Calculated properties

Ag4I3Cl (Pm-3m) by LDA -> compression modulus 59 GPa
palladium thiophosphate (P-3m1, trigonal), -3% uniaxial deformation along [1-100] by PBE+D3(BJ) -> atomic volume 22.0 Å³ per atom; vs measured: unstrained Pd3P2S8 (P-3m1): volume 22.54 Å³/atom (diffraction)
ordered W0.75Mo0.25SeTe (Cm, monoclinic) by PBE+D3(BJ) -> atomic volume 21.9 Å³ per atom
TiCuAl2 (Imm2, orthorhombic), +4.5% uniaxial deformation along [010] by PBE (remark: doubtful) -> ⟨ε⊥⟩ -1.010 %
anatase titanium(IV) oxide (I4_1/amd, tetragonal), -2.25% [001] uniaxial strain, lateral dimensions fixed by rev-vdW-DF2 (remark: without LO-TO splitting) -> highest phonon wavenumber at q = 0 (without LO–TO splitting) 646 cm-1; vs measured: unstrained TiO2 (anatase, I41/amd): highest zone-centre phonon 639 cm⁻¹ (powder, Raman)
KCrP2S7 (C2, monoclinic) by r²SCAN -> largest on-site spin moment 2.720 μ_B
FeCoPtNi (Pmmm, orthorhombic) by EAM (force field) (remark: without LO-TO splitting) -> highest phonon wavenumber at q = 0 (without LO–TO splitting) 278 cm-1
PSe2F (Amm2) by PBE -> enthalpy of formation -0.44 eV/atom
InSbSe2Te (R3m, rhombohedral) by GLLB-SC -> CBM effective mass 0.22 m_0
Sr2Hg2CTe (P-6, hexagonal) by PBE -> lattice parameter a 8.006 Å, unit cell dimension c 8.861 Å, density 7.252 g/cm³, mean NN distance 2.905 Å, shortest center-to-vertex distance in the Te coordination polyhedron 3.203 Å, maximum first-shell bond length around tellurium 3.511 Å
rubidium hexafluoroarsenate(V) (R-3, rhombohedral), at 12 GPa by PBE -> theoretical minimum direct band gap 5.334 eV
KBa2PCl2 (P-6m2, hexagonal) by PBE0 -> theoretical minimum direct band gap 2.720 eV